DFT results

DFT (r2SCAN) predicts that zinc-blende BeSe (F-43m) has a mean static permittivity of 7.5, a mean polar phonon of 71 meV and a mean phonon of 40 meV. DFT (r2SCAN) gives AlB2-type NbB₂ (P6/mmm) a resistivity rise at 300 K of 0.44 % per K, a resistivity at 77 K of 0.94 μΩ cm, a resistivity of 8nm wire along best of three axes at 300 K of 17 μΩ cm, a current weighted mean free path at 300 K of 6.7 nm, a Drude lifetime at 300 K of 6.6 fs and an electronic thermal conductivity by Wiedemann Franz at 300 K of 74 W/(m K). DFT (r2SCAN) predicts that Ba₂Zn₂P₂O (C2/m) has a highest polar longitudinal frequency of 448 cm-1. HSE06+SOC gives hole carriers in wolframite-type ScNbO₄ a highest power factor over relaxation time (300 K) of 25 ×10¹⁰ W/(m K² s), a highest power factor over relaxation time (600 K) of 43 ×10¹⁰ W/(m K² s) and a highest power factor over relaxation time (900 K) of 48 ×10¹⁰ W/(m K² s). DFT (r2SCAN) gives KBrF₄ (I4/mcm) a strongest infrared line of 444 cm-1, a strongest infrared line's intensity of 653 km/mol, a total infrared intensity of 1585 km/mol and a highest polar longitudinal frequency of 581 cm-1. r2SCAN+U gives SnGeVO₆ (P4₂nm) (300 K) a lattice thermal conductivity of 16 W/(m K), an isotopically pure lattice thermal conductivity of 16 W/(m K), a lattice thermal conductivity in 100 nm grains of 9.5 W/(m K), a lattice thermal diffusivity of 5.6 mm²/s, an isochoric heat capacity of 2.86 MJ/(m³ K) and a heat capacity weighted anharmonic linewidth percent of frequency of 1.3. PBEsol on HSE06 bands+SOC gives electron carriers in InAl₃P₄ (P-43m) a highest phonon energy of 58 meV. DFT (r2SCAN) gives MgRh₄Zn₂Ge (P4/mmm) a plasma energy (a) of 5.8 eV and a plasma energy (c) of 5.4 eV. r2SCAN+SOC gives hole carriers in TaS₄ (C2/c) (remark: The undoped crystal's own electrons and holes change the coefficient by 10 μV/K or more up to 10¹⁸ per cm³ at 600 K and up to 10¹⁹ at 900 K, and the second set's often at heavier doping and lower temperature too. Those values hang on the gap, and on giving electrons and holes the same relaxation time. r2SCAN usually makes a gap too narrow. HSE06 gives these bands a gap of 1.29 eV) a Seebeck coefficient at 600 K (doping 1e+18 per cm³) of 562 μV/K, a Seebeck coefficient at 600 K (doping 1e+19 per cm³) of 484 μV/K, a Seebeck coefficient at 600 K (doping 1e+20 per cm³) of 288 μV/K and a Seebeck coefficient at 600 K (doping 1e+21 per cm³) of 97 μV/K. DFT (r2SCAN) gives Pb3V2O8 (P21/c) (remark: without LO-TO splitting) a highest zone-center phonon of 865 cm-1. hybrid DFT (HSE06) predicts that YCuHfS₄ (Imma) has an electronic permittivity of 7.09, a refractive index of 2.66, a birefringence of 0.099, a reflectance below the gap of 0.206 and an electronic polarisability of 24.1 Å³ per formula unit. DFT (r2SCAN) predicts that BiScO₃ (P2₁/c) has an isochoric specific heat at 298 K of 0.335 J/(g K). r2SCAN+U predicts that CoSc₂IrO₈ (Cmmm) (600 K) has a cubic forces at classical thermal displacements percent of harmonic of 21, a four phonon percent of heat carrying phonons scattering of 12 and a tunnelling percent of conductivity of 12. DFT (r2SCAN) predicts that CaRhO₃ (Cmcm) has a rms displacement along one axis at 298 K (Ca) of 0.075 Å, a rms displacement along one axis at 298 K (Rh) of 0.052 Å and a rms displacement along one axis at 298 K (O) of 0.071 Å. r2SCAN+SOC predicts that ZnTe (P6₄22) (remark: The undoped crystal's own electrons and holes change the coefficient by 10 μV/K or more up to 10¹⁸ per cm³ at 900 K, and the second set's often at heavier doping and lower temperature too. Those values hang on the gap, and on giving electrons and holes the same relaxation time. r2SCAN usually makes a gap too narrow. HSE06 gives these bands a gap of 1.28 eV) has a undoped Seebeck coefficient (600 K) of -192 μV/K and a undoped Seebeck coefficient (900 K) of -150 μV/K. r2SCAN+SOC gives hole carriers in Pd₅InAs (P4/mmm) (remark: The undoped crystal's own electrons and holes change the coefficient by 10 μV/K or more up to 10²⁰ per cm³ at 300 K, up to 10²¹ at 600 K and up to 10²¹ at 900 K, and the second set's often at heavier doping and lower temperature too. Those values, of which some even have their sign reversed, hang on the overlap, and on giving electrons and holes the same relaxation time. r2SCAN can close a real gap) a Seebeck coefficient at 300 K (doping 1e+18 per cm³) of -2 μV/K, a Seebeck coefficient at 300 K (doping 1e+19 per cm³) of -1 μV/K, a Seebeck coefficient at 300 K (doping 1e+20 per cm³) of -1 μV/K and a Seebeck coefficient at 300 K (doping 1e+21 per cm³) of 4 μV/K. r2SCAN+U and HSE06 predicts that SrFeRuO6 (P312) has a strongest infrared line of 459 cm-1, a strongest infrared line's intensity of 8205 km/mol, a total infrared intensity of 11359 km/mol and a highest polar longitudinal frequency of 689 cm-1. DFT (r2SCAN) gives ZrAuIn (F-43m) (remark: signs depend on the cell's orientation) an electrons' part of the Pockels coefficient (r41) of 3.98 pm/V. r2SCAN+U predicts that Ca₂V₃O₈ (P6₃) (300 K) has a lattice thermal conductivity (a) of 3.3 W/(m K), a lattice thermal conductivity (b) of 3.3 W/(m K) and a lattice thermal conductivity (c) of 2.3 W/(m K). DFT (r2SCAN) gives SrMgO₂ (Pnma) (300 K) a lattice thermal conductivity (a) of 6.8 W/(m K), a lattice thermal conductivity (b) of 9.3 W/(m K) and a lattice thermal conductivity (c) of 4.6 W/(m K). DFT (r2SCAN) gives L21 Co₂VGa (remark: without LO-TO splitting) a highest zone-center phonon of 246 cm-1. DFT (r2SCAN) predicts that Ba₂ZrTiO₆ (Fm-3m) has a volume of 14 Å³/atom. r2SCAN+SOC predicts that electron carriers in LaMoN₃ (C2/c) has a Seebeck coefficient at 300 K (doping 1e+18 per cm³) of -689 μV/K, a Seebeck coefficient at 300 K (doping 1e+19 per cm³) of -491 μV/K, a Seebeck coefficient at 300 K (doping 1e+20 per cm³) of -296 μV/K and a Seebeck coefficient at 300 K (doping 1e+21 per cm³) of -114 μV/K. r2SCAN+SOC gives ZrTe₃ (P2₁/m) (remark: The undoped crystal's own electrons and holes change the coefficient by 10 μV/K or more up to 10²¹ per cm³ at 300 K, up to 10²¹ at 600 K and up to 10²¹ at 900 K, and the second set's often at heavier doping and lower temperature too. Those values, of which some even have their sign reversed, hang on the overlap, and on giving electrons and holes the same relaxation time. r2SCAN can close a real gap. HSE06 gives these bands no gap) a undoped Seebeck coefficient (300 K) of -19 μV/K, a undoped Seebeck coefficient (600 K) of -35 μV/K and a undoped Seebeck coefficient (900 K) of -46 μV/K. r2SCAN+U predicts that Sr₄FeSbO₈ (Cmmm) (remark: has imaginary modes) has a most imaginary phonon frequency of -18 cm-1 and a highest phonon frequency of 780 cm-1. DFT (r2SCAN) predicts that Ca3C3Se (P1) (at 300 K) has a frequency below which heat is carried (50%) of 65 cm-1 and a frequency below which heat is carried (90%) of 178 cm-1. DFT (r2SCAN) gives Tm2Cu(SO4)2(TeO3)2 (P-1) a rms displacement along one axis at 0 K (Tm) of 0.032 Å, a rms displacement along one axis at 0 K (Cu) of 0.041 Å, a rms displacement along one axis at 0 K (Te) of 0.033 Å, a rms displacement along one axis at 0 K (S) of 0.041 Å and a rms displacement along one axis at 0 K (O) of 0.060 Å. r2SCAN+SOC predicts that electron carriers in Ag₂TeS (Cmc2₁) (remark: The undoped crystal's own electrons and holes change the coefficient by 10 μV/K or more up to 10²⁰ per cm³ at 300 K, up to 10²¹ at 600 K and up to 10²¹ at 900 K, and the second set's often at heavier doping and lower temperature too. Those values hang on the overlap, and on giving electrons and holes the same relaxation time. r2SCAN can close a real gap. HSE06 gives these bands no gap) has a Seebeck coefficient at 300 K (doping 1e+18 per cm³) of -17 μV/K, a Seebeck coefficient at 300 K (doping 1e+19 per cm³) of -17 μV/K, a Seebeck coefficient at 300 K (doping 1e+20 per cm³) of -17 μV/K and a Seebeck coefficient at 300 K (doping 1e+21 per cm³) of -16 μV/K. r2SCAN and HSE06 predicts that Tb₃FeGaS₇ (P6₃) has a static dielectric constant of 16. r2SCAN+rVV10 gives BaCaZnBi₂ (Cmc2₁) a rms displacement at 298 K (Ba, a) of 0.112 Å, a rms displacement at 298 K (Ba, b) of 0.109 Å, a rms displacement at 298 K (Ba, c) of 0.146 Å, a rms displacement at 298 K (Ca, a) of 0.109 Å, a rms displacement at 298 K (Ca, b) of 0.126 Å and a rms displacement at 298 K (Ca, c) of 0.105 Å. As measured, PtGe (Pnma) has a formation enthalpy of -90.79 kJ/mol (direct synthesis calorimetry). DFT (r2SCAN) predicts that MnP-type PtGe (Pnma) has a formation energy of -0.5 eV/atom. DFT (r2SCAN) predicts that Ge₂ON₂ (Imm2) has an elastic constant (C11) of 354 GPa, an elastic constant (C12) of 1.9 GPa, an elastic constant (C13) of 45.2 GPa, an elastic constant (C22) of 177 GPa, an elastic constant (C23) of 41.4 GPa and an elastic constant (C33) of 109 GPa.